Calculations on Hg incorporated on the Al sublattice in AlBa2 [I4/mmm] (1 in 9) with PET-MAD-S 1.6 (machine-learned potential) yield a ΔE_sub of -0.91 eV.
Calculations on Sc substituting for Zr (site 1 of 2) in HfZrSe2Te2 [P3m1] (1 in 6) with rVV10 yield a DOS within ~0.4 eV of E_F of 0.251 states/eV per atom.
Calculations on Ga incorporated on the Si sublattice in Cs2SiH6 [Fm-3m] (1 in 8) with DFT-r2SCAN yield a lattice parameter along the a axis of 8.555 Å and a volumetric strain based on volume per atom of 1.132 %.
With DFT-HSE06, we obtain for the (100) surface of IrCo2Pt [P4/nmm] (7.4 Å film) (remark: doubtful: the result may owe much to the strain of another method's geometry) a total magnetic moment per atom of 1.48 μB per atom.
With rev-vdW-DF2, we obtain for Sb incorporated on the Se sublattice (site 2 of 4) in Ge8S3Se4Te [Cm] (1 in 12) a ΔE_sub of 1.41 eV.
With r2SCAN+SOC, we obtain for the (100) surface plane of RuSrGe3 [I4mm] (13.3 Å film) a DOS within ~0.2 eV of E_F of 0.538 states/eV per atom.
With optPBE-vdW, we obtain for Pd2Pt4V [C2/m] (remark: doubtful: it includes the strain energy of another functional's geometry) a formation energy from the elements of -0.24 eV/atom.
Calculations on FeTa2S6 [C2/m] with DFT (LDA) yield a DOS within ~0.4 eV of E_F of 0.448 states/eV per atom, a near-E_F spin polarization of -61.55 % and a max. atomic spin moment m_s of 2.168 μ_B.
Calculations on Sn incorporated on the Sb sublattice in Ga2Zr5Sb [Fmmm] (1 in 4) with optB88-vdW (remark: doubtful: it includes the strain energy of another functional's geometry) yield a ΔE_sub of 0.59 eV.
With DFT-r2SCAN, we obtain for PdSi3P2 [P1] a lattice parameter along the a axis of 4.849 Å, a cell length b of 5.545 Å, a c of 8.099 Å, a density ρ of 4.066 g cm⁻³, an average nearest-neighbor distance of 2.289 Å and an average nearest-neighbor distance around Si (CN = 4) of 2.339 Å.
Calculations on a neutral Sc-on-Pd antisite defect (next to 3 In and 6 Sc) in In4Pd2Sc3 [P-6] (27-atom cell, from the pure elements) with DFT-r2SCAN yield a formation energy E_f of 3.03 eV.
With PET-MAD-S 1.6 (machine-learned potential), we obtain for PdSiGe2P2 [P1] a bulk modulus K of 95 GPa.
With DFT-PBEsol, we obtain for a neutral Te vacancy defect (next to 6 Ca) in Ca4BaTe5 [C2/m] (30-atom cell) (remark: doubtful: the moment doesn't fit the electron count, so bands are partly filled on this k-mesh) a net magnetic moment of the simulation cell (spin only) of 0.996 μ_B and a max. atomic spin moment m_s of 0.019 μ_B.
Calculations on the (001) surface plane of In5NiPd6 [Immm] (12.9 Å film) with DFT-r2SCAN yield an electron work function of 4.42 eV.
Calculations on Al4Ni2PtCo [P4mm] with DFT-r2SCAN yield a DOS within ~0.4 eV of E_F of 0.393 states/eV per atom, a near-E_F spin polarization of 6.15 % and a max. atomic spin moment m_s of 0.785 μ_B.
Calculations on the (101) surface plane of Zn2Ni3W [P4/mmm] (5.1 Å film) with r2SCAN+SOC yield a DOS within ~0.2 eV of E_F of 0.732 states/eV per atom.
Calculations on C incorporated on the Si sublattice in Ti2Si [I4/mcm] (1 in 8) with DFT-HSE06 yield a DOS within ~0.4 eV of E_F of 0.365 states/eV per atom.
Calculations on Si incorporated on the C sublattice in ScYCS [R3m] (1 in 13) with r2SCAN+rVV10 yield a ΔE_sub of 1.27 eV.
Calculations on the (11-20) surface plane of In4P3As [R3m] (10.5 Å film) with MACE-MPA-0+D3(BJ) (machine-learned potential) yield an E_surf of 0.74 J m⁻².
Calculations on Hg substituting for In (site 1 of 2) in Pd12In3Sn [P4/mmm] (1 in 6) with SG4 yield a ΔE_sub of 1.30 eV.
Calculations on a neutral Sn vacancy defect (site 1 of 3) in Sn3Ge4C [P3m1] (32-atom cell, from the pure elements) with SevenNet-0 (machine-learned potential) (remark: doubtful: it relaxed to a cell whose proportions differ from the given one's by over 8%) yield a formation energy E_f of -0.47 eV.
With HISS, we obtain for the (100) surface of Ta4W4Mo3 [C2/m] (14.3 Å film) a DOS within ~0.2 eV of E_F of 0.595 states/eV per atom.
Calculations on the (100) surface plane of In2AgNaTe4 [I-42m] (16.0 Å film) with DFT-HSE06 yield a theoretical E_gap of 0.97 eV.
Calculations on the (110) surface plane of Al2GeTe [I-42d] (10.5 Å film) with SCAN (remark: doubtful: it includes the strain energy of another functional's geometry) yield an E_surf of 0.71 J m⁻².
With DFT-PBEsol, we obtain for N incorporated on the C sublattice in ZnMn2C [P6_3/mmc] (12.5% N) a DOS within ~0.4 eV of E_F of 0.648 states/eV per atom, a near-E_F spin polarization of 2.88 %, a net magnetic moment of the simulation cell (spin only) of 30.28 μ_B and a max. atomic spin moment m_s of 1.896 μ_B.
Calculations on Ta incorporated on the Ti sublattice in SnTiZrS6 [P3m1] (1 in 4) with r2SCAN+D3(BJ) (remark: doubtful) yield a net magnetic moment of the simulation cell (spin only) of 1 μ_B.
As measured, undoped SiO2 (α-quartz, P3121) has a band gap of 8.9 eV. Calculations on a neutral Si vacancy (site 3 of 3) in SiO2 [P1] (48-atom cell) with DFT-HSE06 yield a theoretical max. energy gap near E_F of 6.387 eV and a theoretical E_gap (HOMO-LUMO) of 6.387 eV.
Calculations on BaGdO3 [R-3c] with DFT-PBEsol yield a total magnetic moment per atom of 1.20 μB per atom.
Calculations on Bi substituting for Sn (site 2 of 3) in Sn5Te7 [P-3m1] (1 in 15) with rVV10 yield a DOS within ~0.4 eV of E_F of 0.587 states/eV per atom.
As measured, SrZnO2 (Pnma) has a band gap of 3.95 eV (nanostructure, optical absorption edge). With DFT-r2SCAN, we obtain for S substituting for O in SrZnO2 [R-3m] (1 in 14) a theoretical max. energy gap near E_F of 2.655 eV and a theoretical E_gap (HOMO-LUMO) of 2.655 eV.
Calculations on Nb incorporated on the Zr sublattice (18-fold site) in Co12Zr2P7 [P-6] (1 in 4) with r2SCAN+rVV10 (remark: doubtful: it includes the strain energy of another functional's geometry) yield a ΔE_sub of 1.42 eV.
With DFT-HSE06, we obtain for Mg incorporated on the Zn sublattice in ZnAg3Sr2 [Fmmm] (1 in 6) a DOS within ~0.4 eV of E_F of 0.447 states/eV per atom.